Computed values

We ran DFT-PBEsol on 51R-silicon carbide (space group No. 160) (uniaxially strained by +1.2% along [0001]) and found that its calculated minimum direct band gap is 2.969 eV. As measured, unstrained SiC (cubic, F-43m) has a smallest direct gap of 6.0 eV (300 K).

We ran DFT (r2SCAN) on hexagonal NaSrSb (space group No. 194) and found that its calculated minimum direct band gap is 0.314 eV.

We ran DFT (r2SCAN) on trigonal SnGe2SeTe2 (space group No. 164) (remark: doubtful: the gap is so narrow that the bands may be crossed or inverted) and found that its calculated minimum direct band gap is 0.098 eV.

When NiAs-type MgSe (space group P63/mmc) is calculated with optB88-vdW, the calculated minimum direct band gap is 2.369 eV. In the lab, MgSe (zinc blende, F-43m) shows a band gap of 4.05 eV (300 K).

We ran HSE06+D3 on Sc2In2SeS5 (space group Cm) and found that its calculated minimum direct band gap is 1.990 eV.

We ran r²SCAN+D3(BJ) on C4F12O5Sb2 (space group C2/c) and found that its calculated minimum direct band gap is 4.988 eV.

When Cs2ThBr6 (space group Fm-3m) (on the lattice of Cs2ThI6) is calculated with DD-RSH-CAM, the calculated minimum direct band gap is 7.493 eV.

We ran GW (G0W0 from r²SCAN) on ramsdellite titanium dioxide (space group No. 62) (+2% biaxial strain in (100), no Poisson relaxation) and found that its calculated minimum direct band gap is 4.147 eV. Measurements on unstrained TiO2 (anatase, I41/amd) find a smallest direct gap of 3.5 eV.

When Mo3S4 (space group R-3) is calculated with non-SCC DFTB+LJ (tight binding) (remark: doubtful: it relaxed to a cell whose proportions differ from the given one's by over 8%), the calculated minimum direct band gap is 0.228 eV.

We ran rev-vdW-DF2 on trigonal In5Ga3Se7S (space group No. 156) and found that its calculated minimum direct band gap is 0.318 eV.

We ran HSE12s on wurtzite indium antimonide (space group No. 186) and found that its calculated minimum direct band gap is 0.339 eV. Experimentally, InSb (zincblende, F-43m) has a band gap of 0.18 eV (298 K).

We ran DD-RSH-CAM on monoclinic Sc4SSeTe4 (space group No. 8) and found that its calculated minimum direct band gap is 1.357 eV.

When α-lead(II) oxide (space group No. 129) (shear strain of +4.5% between the [100] and [001] directions) is calculated with HISS, the calculated minimum direct band gap is 3.709 eV and the hole eff. mass (directional harmonic avg.) is 2.525 m_0. Experimentally, unstrained PbO (P4/nmm) has a smallest direct gap of 2.84 eV (300 K, optical absorption).

When monoclinic SnGeO2 (space group No. 7) (-0.5% equibiaxial strain in (010)) is calculated with DFT (LDA), the calculated minimum direct band gap is 2.093 eV.

We ran HSE06@PBE on orthorhombic KAsHf2O6 (space group No. 38) (at 6 GPa) and found that its calculated minimum direct band gap is 5.311 eV.

We ran PBEsol+D3 on monoclinic LiCdI3 (space group No. 12) (uniaxially strained by +1.6% along [100]) and found that its calculated minimum direct band gap is 2.602 eV.

We ran GLLB-SC on cubic SiSn (space group No. 216) (+1.5% equibiaxial strain in (111)) and found that its calculated minimum direct band gap is 0.772 eV.

We ran SG4 on orthorhombic BaSr3Ti4O12 (space group No. 38) and found that its calculated minimum direct band gap is 1.835 eV. When Ba0.25Sr0.75TiO3 (alloy, Pm-3m) is measured, the band gap is 3.4 eV (film, UV-vis spectrophotometry).

When triclinic C18H16N2O4 (space group No. 2) is calculated with PBEsol+D3(BJ), the calculated minimum direct band gap is 2.593 eV.

When thiourea (CH4N2S) phase VI (space group Pnma) (at 6 GPa) is calculated with HISS, the calculated minimum direct band gap is 4.551 eV and the hole eff. mass (directional harmonic avg.) is 1.284 m_0.

When cubic Ba2ZnSeO6 (space group No. 225) is calculated with hybrid DFT (HSE06), the calculated minimum direct band gap is 1.222 eV and the 50th-percentile optical transition energy is 9.861 eV.

We ran vdW-DF-C09 on C16H4Cl4N4 (space group P-1) (-0.5% biaxial strain in the (010) plane) and found that its calculated minimum direct band gap is 1.624 eV.

When tetragonal AgLiWO4 (space group No. 82) is calculated with PBE0, the calculated minimum direct band gap is 5.739 eV.

We ran DFT (LDA) on triclinic SnC2N2S2 (space group No. 2) and found that its calculated minimum direct band gap is 2.300 eV. When it is measured, the optical gap is 3.37 eV (powder, diffuse reflectance).